| crystal | space group | system | experimental value | functional | result |
|---|---|---|---|---|---|
| Br6 Nb1 Ti2 | P1̄ | spin polarization neglected | - | r2SCAN+D4 | calculated band gap 0.49 eV |
| ZrBrCl | Pnma | - | - | PBE | energy of formation -1.50 eV/atom |
| CrVICl3 | C2/c | - | - | r2SCAN+U+rVV10 | volume 25.9 Å³/atom |
| CsRbPt | Pnma | - | - | r²SCAN | volume 37.9 Å³/atom |
| F5 Li1 Th1 | P2₁2₁2₁ | - | - | r²SCAN | calculated least direct gap 7.06 eV |
| ZnMn4S5 | R3m | - | - | r2SCAN+rVV10 | calculated least direct gap 2.37 eV |
| B1 La1 Ni2 P2 | I4/mmm | - | - | r²SCAN | energy of formation -0.78 eV/atom |
| Cr1 Na1 O6 V1 | C2 | - | - | r²SCAN | volume 15.6 Å³/atom |
| P2 Sr1 Zn2 | P3̄m1 | - | optical gap = 1.7 eV (an indirect gap, at an unstated temperature, from a diffuse-reflectance Tauc plot, on a powder) | evGW0 | calculated band gap 1.62 eV |
| LiSr2AuP2 | P-6m2 | - | - | r2SCAN+rVV10 | energy of formation -1.05 eV/atom |
| BaSr2TeO6 | I-4 | - | - | r²SCAN | calculated least direct gap 4.30 eV |
| olivine FePO₄ | Pnma | - | volume = 11.32 Å³/atom (diffraction) | r2SCAN+U | volume 11.5 Å³/atom |